* C2 O6 Rb1 Ru1 in R-3: r2SCANh volume 13.1 Å³ per atom
* Li2CoF4 in Imma: r2SCAN+U density 3.41 g/cm³, energy above competing phases 20 meV/atom
* B1 O6 P1 Si1 in Fdd2: PBE calculated least direct gap 6.06 eV
* Ac1 F2 Li1 Te1 in R-3m: HSE06 calculated least direct gap 3.55 eV, density 6.53 g/cm³, energy above competing phases 32 meV/atom
* C1 Ir3 U5 in P6_3/mcm: r²SCAN largest atomic moment 2.17 μB, magnetisation 0.71 T, size of the spin polarisation at Fermi level 45 %, lead of parallel spins over the best other order 16 meV per magnetic atom
* Rb2LiScSb2 in Ibam: r²SCAN volume 34.9 Å³ per atom
* Ac1 Fe1 Mn1 O6 Sr1 in P4/nmm: r2SCAN+U calculated band gap 1.44 eV
* Li3 Lu1 O3 in C2/c: HSEsol volume 9.8 Å³ per atom
* Cs1 O5 V2 in P4/n: r2SCAN+U volume 19.0 Å³ per atom; vs expt.: Cs1 O5 V2 (P21/c): volume = 16.89 Å³/atom (diffraction)
* K2Mg(CO3)(HCO3)2·H2O in P1: PBE0 formation energy -1.60 eV per atom
* MnNb3S6 in P6322: r²SCAN volume 18.4 Å³ per atom
* N8 Sn3 Sr4 Zn2 in P-3m1: r2SCAN+rVV10, at 300 K with vibrations volume at 300 K with vibrations by r2SCAN 14.17 Å³ per atom
* Br1 La1 S1 in P2_1/c: r2SCAN+rVV10 calculated least direct gap 3.06 eV
* CsLiF2 in C2/c: r²SCAN density 4.17 g/cm³, energy above competing phases -5 meV/atom, cohesive energy 4.02 eV/atom
* Ba2Cu3O4Cl2 in I4/mmm: r2SCAN+rVV10 Young's modulus 70 GPa
* tetragonal GdOBr: PBE density 5.90 g/cm³, cohesive energy 5.63 eV/atom
* CaV3O7 in Pnma: r2SCAN+U magnetic moment 0.00 μB per atom
* Fe2(AsO4)(PO4) in P1: r2SCAN+U density 2.74 g/cm³, energy above competing phases 39 meV/atom
* Ge2 O4 Se3 Sr3 in R3m: r2SCAN+rVV10 volume 21.1 Å³ per atom
* LuOCl in P4/nmm: optB86b-vdW density 7.86 g/cm³
* F11 Ni2 Tl7 in I4/mmm: r2SCAN+U volume 18.4 Å³ per atom
* H6 Mg2 V1 in P4_2/mnm: r²SCAN largest atomic moment 1.79 μB, magnetisation 0.00 T, lead of parallel spins over the best other order -12 meV per magnetic atom
* half-Heusler ZrCoBi: r2SCAN+rVV10 volume 19.5 Å³ per atom
* Cu2 O5 Sr2 in Aem2: r²SCAN density 5.61 g/cm³, cohesive energy 4.59 eV/atom, states at Fermi level 0.395 per eV per atom
* Au1 In1 Pb1 in P4_2/mmc: r²SCAN volume 26.2 Å³ per atom
* CsLuCd3S5 in R3m: HSE06 calculated band gap 2.68 eV
* Fe3 Mg7 O10 in C2/m: r2SCAN+U (remark: the magnetic order is undecided) largest atomic moment 3.54 μB, magnetisation 0.30 T, size of the spin polarisation at Fermi level 81 %, lead of parallel spins over the best other order -47 meV per magnetic atom
* B1 C3 N3 Sr2 in P2_1/m: r²SCAN volume 16.3 Å³ per atom
* Co2 Fe1 Ir2 in P6_3/mmc: r²SCAN magnetic moment 0.23 μB per atom
* B1 Be4 Nb1 in P-6m2, NM calculation: r²SCAN calculated band gap 0.00 eV
* N3 Nb3 Ta2 V1 in Cm: PBEsol magnetic moment 0.00 μB per atom
* Sr2CoWO6 in I4/m: r²SCAN formation energy -2.62 eV per atom